Simulation summary

crystal	space group	system	theory	remark	result	experimental value
PtP₂ (platinum phosphide)	C2/c	-	PBE	doubtful: it includes the strain energy of another functional's geometry	ΔEf -0.6 eV atom⁻¹	-
rock-salt InAs	Fm-3m	-	HSE03	-	calculated bandgap energy 0.0 eV	InAs (zincblende, F-43m): band gap = 0.36 eV (298 K)
Al3B5N8	Amm2	at 4 GPa	r2SCAN+D3(BJ)	-	calculated min. direct gap 3.197 eV	-
alpha-LiAlO2	R-3m	-	HSE06@PBE	-	calculated bandgap energy 7.9 eV	-
V₂NbMoO₈ (vanadium niobium molybdenum oxide)	Cmmm	+1% (100) biaxial strain	PBE	-	a 6.610 Å; lattice constant b 6.831 Å; lattice parameter c 5.878 Å; density 5.240 g/cm³; average nearest-neighbor distance 1.985 Å; shortest O nearest-neighbour distance 1.959 Å	-
SiO2	Fd-3m	+2.4% uniaxial strain along [001], other dimensions held	PBE+D3(BJ)	-	energy relative to the unstrained structure 5.466 meV/atom; longitudinal stress in uniaxial tension (+) or compression (−) 4.053 GPa	-
LaYSc₂O₆ (lanthanum yttrium scandium oxide)	Cm	+2% (001) biaxial strain	LDA	doubtful	directionally averaged hole effective mass (harmonic mean) 1.633 m0	-
CoPtSi2	Pmn21	-	PBE	-	density of states N(E) averaged over approximately EF ± 0.2 eV 0.216 states/eV per atom	-
CrBiMoSb3	Pm	-	MACE-MPA-0 (machine-learned potential)	-	ΔEf 0.2 eV atom⁻¹	-
NaPF₆	R3̄	-	PBEsol	doubtful	cell volume per atom 13 A^3/atom	NaPF6 (Fm-3m): volume = 13.79 Å³/atom (diffraction)
AgAuO2	P-3m1	-	MACE-MPA-0 (machine-learned potential)	-	cell volume per atom 14 A^3/atom	-
Ni2PtCuAl2	P-4m2	at 20 GPa	PBEsol	-	a 3.893 Å; lattice parameter c 5.292 Å; density 8.905 g/cm³; average nearest-neighbor distance 2.312 Å; shortest Pt nearest-neighbour distance 2.397 Å; maximum first-shell Pt–neighbour separation r_max 2.646 Å	-
Ge₃Si	P3m1	-1.5% uniaxial deformation along [0001]	GFN1-xTB (tight binding)	without LO-TO splitting	highest phonon wavenumber at q = 0 (without LO–TO splitting) 325 1/cm	-
CaZrO₃ (calcium zirconium oxide)	I4/mcm	-	PW91	-	calculated bandgap energy 3.7 eV	-
Mn₂Cd₂SeTe₃	P3m1	+1.5% uniaxial deformation along [11̄00]	PBE	-	density of states N(E) averaged over approximately EF ± 0.2 eV 0.298 states/eV per atom; spin polarization near the Fermi level -0.68 %; highest spin moment of any atom 4.250 μB; energy relative to the unstrained structure 0.595 meV/atom; longitudinal stress in uniaxial tension (+) or compression (−) 0.490 GPa	-
Sb₄SeTe₅	-	two-dimensional (2D) nanosheet, strained +2% along both in-plane axes	PBE0@PBE	-	E_vac − E_VBM 5.6 eV	-